First-principles data

Formula  Symmetry  System  Functional  Result  measured
Ge4Ir  P3121  Bi-for-Ge substitution (BiGe) (site 2 of 3), 1 in 24  r2SCAN meta-GGA  lattice constant a 6.282 Å; lattice constant c 7.851 Å; mean distance from the doped site to its 4 nearest neighbours 2.764 Å; change in volume per atom 2.343 %  -
rhombohedral BiFeO3  R3c  -  r2SCAN meta-GGA  lattice constant a 5.574 Å; lattice constant c 13.83 Å  a = 5.58, c = 13.9 Å (rhombohedrally distorted perovskite R3c)
GaIr2Ni5  Fmmm  Ge-for-Ga substitution (GeGa), 1 in 4  r2SCAN meta-GGA  lattice constant a 5.173 Å; lattice constant b 7.119 Å; lattice constant c 10.29 Å; mean distance from the doped site to its 12 nearest neighbours 2.559 Å; change in volume per atom -0.006 %  -
Ba2CuO7Si2  P-421m  -  r2SCAN meta-GGA  lattice constant a 8.331 Å; lattice constant c 5.281 Å  a = 8.284, c = 5.313 Å (diffraction)
AlZnZr2  Amm2  -  r2SCAN meta-GGA  lattice constant a 4.170 Å; lattice constant b 3.397 Å; lattice constant c 10.91 Å; density 5.906 g/cm³; mean distance to the nearest neighbour 2.721 Å; shortest distance between two atoms 2.565 Å  -
manganese diboride  P6/mmm  -  GGA-PBEsol  lattice constant a 2.987 Å; lattice constant c 2.881 Å  a = 3.009, c = 3.037 Å (hexagonal)
CuInNbRh  F-43m  vanadium-for-Nb substitution, 1 in 8  r2SCAN meta-GGA  lattice constant a 6.304 Å; mean distance from the doped site to its 8 nearest neighbours 2.642 Å; change in volume per atom -0.805 %  -
Fe7Rh  Im-3m  Ru substituting for Rh, 1 in 4  GGA-PBEsol  lattice constant a 5.692 Å; mean distance from the doped site to its 8 nearest neighbours 2.455 Å; change in volume per atom -0.372 %  -
layered hexagonal MgMoN2  -  Na-for-Mo substitution (NaMo), 1 in 8  r2SCAN meta-GGA  lattice constant a 2.944 Å; lattice constant c 10.45 Å; mean distance from the doped site to its 6 nearest neighbours 2.231 Å; change in volume per atom 1.685 %  -
ordered ZnS0.75Se0.25  Cm  I-for-S substitution (IS) (site 1 of 6), 1 in 12  r2SCAN meta-GGA  lattice constant a 26.50 Å; lattice constant b 3.889 Å; lattice constant c 6.748 Å; change in volume per atom 3.309 %  -
ditungsten boride  I4/mcm  O-for-B substitution (OB), 25% O  r2SCAN meta-GGA  lattice constant a 5.572 Å; lattice constant c 4.870 Å; mean distance from the doped site to its 10 nearest neighbours 2.542 Å; change in volume per atom 2.632 %  -
Al4GaIn2P7  Imm2  -  r2SCAN meta-GGA  lattice constant a 3.950 Å; lattice constant b 27.67 Å; lattice constant c 5.600 Å  -
As2CaK2Mg  P-4m2  -  r2SCAN meta-GGA  lattice constant a 4.803 Å; lattice constant c 7.759 Å  -
iron monoboride  Cmcm  Mo-for-Fe substitution (MoFe), 1 in 12  r2SCAN meta-GGA  lattice constant a 2.956 Å; lattice constant b 7.709 Å; lattice constant c 2.942 Å; mean distance from the doped site to its 7 nearest neighbours 2.227 Å; change in volume per atom 3.828 %  -
AgInTi  C2/m  -  r2SCAN meta-GGA  lattice constant a 15.24 Å; lattice constant b 2.979 Å; lattice constant c 5.218 Å; density 7.987 g/cm³; mean distance to the nearest neighbour 2.847 Å; β of the conventional cell 108.2 °  -
CuGaHg2Te4  I-4  -  r2SCAN meta-GGA  lattice constant a 6.325 Å; lattice constant c 12.44 Å  -
AsB4PSb2  R3m  Te-for-As substitution (TeAs), 1 in 4  r2SCAN meta-GGA  lattice constant a 3.540 Å; lattice constant c 34.61 Å; mean distance from the doped site to its 4 nearest neighbours 2.276 Å; change in volume per atom 1.889 %  -
Ba2CuIrO6  I4/m  -  GGA-PBEsol  lattice constant a 5.490 Å; lattice constant c 8.682 Å; density 7.949 g/cm³; mean distance to the nearest neighbour 2.107 Å; mean distance from O to its nearest neighbour 1.944 Å  -
Cr3Si-type triniobium aluminide  -  As-for-Nb substitution (AsNb), 1 in 24  r2SCAN meta-GGA  lattice constant a 5.182 Å; mean distance from the doped site to its 14 nearest neighbours 3.058 Å; change in volume per atom -0.030 %  -
PbS2Zn  P3m1  Cl-for-S substitution (ClS) (site 4 of 4), 1 in 16  r2SCAN+D3(BJ)  lattice constant a 3.865 Å; lattice constant c 15.37 Å; mean distance from the doped site to its 3 nearest neighbours 2.855 Å; change in volume per atom 1.151 %  -
YHfCo4  F-43m  -  r2SCAN meta-GGA  lattice constant a 7.014 Å  -
Cr3Ir  Pm-3n  -  r2SCAN meta-GGA  lattice constant a 4.611 Å  a = 4.668 Å (diffraction)
SrScPt2Zn  I-4m2  -  r2SCAN meta-GGA  lattice constant a 4.213 Å; lattice constant c 11.94 Å  -
GdLiO2  Pnma  -  GGA-PBEsol  lattice constant a 11.28 Å; lattice constant b 3.407 Å; lattice constant c 5.293 Å; density 6.404 g/cm³; mean distance to the nearest neighbour 1.989 Å; shortest distance between two atoms 1.901 Å  a = 11.34, b = 3.448, c = 5.326 Å (diffraction, on the paper's own axes)
C15 Fe2Hf  -  Ta-for-Hf substitution (TaHf), 6.25% Ta  r2SCAN meta-GGA  lattice constant a 7.020 Å; mean distance from the doped site to its 16 nearest neighbours 2.926 Å; change in volume per atom -0.376 %  -
CNbTa  P3m1  Sc-for-Nb substitution (ScNb) (site 4 of 5), 6.67% Sc  r2SCAN meta-GGA  lattice constant a 3.125 Å; lattice constant c 24.87 Å; mean distance from the doped site to its 3 nearest neighbours 2.276 Å; change in volume per atom 0.410 %  -
GaMg14Sn  P4/mmm  -  r2SCAN meta-GGA  lattice constant a 6.277 Å; lattice constant c 8.925 Å  -
ordered PtS1.5Se0.5  Pm  -  r2SCAN+D3(BJ)  lattice constant a 5.145 Å; lattice constant b 3.592 Å; lattice constant c 6.224 Å; density 8.159 g/cm³; mean distance to the nearest neighbour 2.404 Å; mean distance from Se to its 3 nearest neighbours 2.488 Å  -
AlIn2O6V  R3  Co-for-vanadium substitution (Co_V), 1 in 4  r2SCAN meta-GGA  lattice constant a 5.215 Å; lattice constant c 13.68 Å; mean distance from the doped site to its 6 nearest neighbours 2.119 Å; change in volume per atom -0.015 %  -
Au3Cu  Pm-3m  Pd-for-Cu substitution (PdCu), 6.25% Pd  r2SCAN meta-GGA  lattice constant a 4.013 Å; mean distance from the doped site to its 12 nearest neighbours 2.869 Å; change in volume per atom 0.171 %  -
BaCu2O2  I41/amd  Cs-for-Ba substitution (CsBa), 1 in 6  r2SCAN meta-GGA  lattice constant a 5.802 Å; lattice constant c 10.04 Å; mean distance from the doped site to its 6 nearest neighbours 3.086 Å; change in volume per atom 2.526 %  -
Cr3Hf2Si  P63/mmc  Zr-for-Hf substitution (ZrHf), 1 in 12  r2SCAN meta-GGA  lattice constant a 4.956 Å; lattice constant c 8.255 Å; mean distance from the doped site to its 16 nearest neighbours 2.960 Å; change in volume per atom 0.165 %  -